Computed values

1. WMo3STe7 (#1): rVV10 (remark: doubtful: it relaxed to a cell whose proportions differ from the given one's by over 8%) theoretical largest gap near E_F 0.564 eV, theoretical energy of the lowest unoccupied state relative to the highest occupied state 0.564 eV
2. LiF2H (#166), neutral V_H, supercell of 32 atoms: PBEsol0 theoretical largest gap near E_F 6.443 eV, theoretical energy of the lowest unoccupied state relative to the highest occupied state 4.742 eV, M_tot per cell 1 Bohr magnetons, maximum atom-resolved spin moment 0.460 Bohr magnetons
3. pyrite-type GeN2 (Pa-3), As substituting for N, 12.5% As: HSE theoretical largest gap near E_F 1.844 eV, theoretical energy of the lowest unoccupied state relative to the highest occupied state 1.844 eV
4. Sn2Ge5Se2Te5 (#8), I_Se (next to 6 Ge), substituted fraction x = 1/6: r²SCAN theoretical largest gap near E_F 0.501 eV, theoretical energy of the lowest unoccupied state relative to the highest occupied state 0.000 eV
5. Pb2SeTe (#129), neutral Te_Se, supercell of 32 atoms: HSE theoretical largest gap near E_F 0.758 eV, theoretical energy of the lowest unoccupied state relative to the highest occupied state 0.758 eV; vs measured: undoped PbSe0.5Te0.5 (alloy, Fm-3m): band gap = 0.3 eV (300 K, optical gap)
6. TaVO5 (#62): LC-ωPBE theoretical largest gap near E_F 9.082 eV, theoretical energy of the lowest unoccupied state relative to the highest occupied state 9.082 eV
7. Cd2HgZnS4 (#1), neutral V_S (next to 3 Cd and 1 Zn), supercell of 32 atoms: r²SCAN theoretical largest gap near E_F 1.562 eV, theoretical energy of the lowest unoccupied state relative to the highest occupied state 1.562 eV
8. triclinic CaGe2O5, Se_O (site 3 of 5), doped with 10% selenium: HSE theoretical largest gap near E_F 3.257 eV, theoretical energy of the lowest unoccupied state relative to the highest occupied state 3.257 eV
9. C40 CrSi2 (#180), Cd_Si, doped with 4.17% cadmium: HSE theoretical largest gap near E_F 0.293 eV, theoretical energy of the lowest unoccupied state relative to the highest occupied state 0.293 eV, M_tot per cell 2 Bohr magnetons, maximum atom-resolved spin moment 1.584 Bohr magnetons; vs measured: undoped CrSi2 (C40, P6222): band gap = 0.35 eV (single crystal)
10. K2SrSnBr6 (#146), neutral K_i, supercell of 30 atoms: HSE theoretical largest gap near E_F 2.702 eV, theoretical energy of the lowest unoccupied state relative to the highest occupied state 1.251 eV, M_tot per cell 1 Bohr magnetons, maximum atom-resolved spin moment 0.397 Bohr magnetons
11. Tl2TeCl2Br4 (#12), Pb_Tl, substituted fraction x = 1/8: HSE (remark: doubtful: a missing or small moment may come from starting with too little spin, or none) theoretical largest gap near E_F 2.038 eV, theoretical energy of the lowest unoccupied state relative to the highest occupied state 0.000 eV
12. Sn5S4Se6 (#156): DSH theoretical largest gap near E_F 1.678 eV, theoretical energy of the lowest unoccupied state relative to the highest occupied state 1.678 eV; vs measured: SnS0.8Se1.2 (alloy, P-3m1): band gap = 1.53 eV (300 K, piezoreflectance)
13. Cd5Zn2Se7 (#160), Ag_Cd (site 3 of 5), doped with 6.67% silver: r²SCAN theoretical largest gap near E_F 0.927 eV, theoretical energy of the lowest unoccupied state relative to the highest occupied state 0.000 eV
14. Ga6Al2N5P3 (#6), C_P (site 1 of 3), substituted fraction x = 1/6: HSE (remark: doubtful) theoretical largest gap near E_F 0.385 eV, M_tot per cell 0.500 Bohr magnetons, maximum atom-resolved spin moment 0.141 Bohr magnetons
15. RbMnI3 (#2), neutral Li_i, supercell of 30 atoms: HSE theoretical largest gap near E_F 2.321 eV, theoretical energy of the lowest unoccupied state relative to the highest occupied state 0.845 eV, M_tot per cell 1 Bohr magnetons, maximum atom-resolved spin moment 4.527 Bohr magnetons
16. OsClBr3 (#9), Fe_Os, substituted fraction x = 1/6: HSE theoretical largest gap near E_F 0.418 eV, theoretical energy of the lowest unoccupied state relative to the highest occupied state 0.418 eV, M_tot per cell 16 Bohr magnetons, maximum atom-resolved spin moment 3.986 Bohr magnetons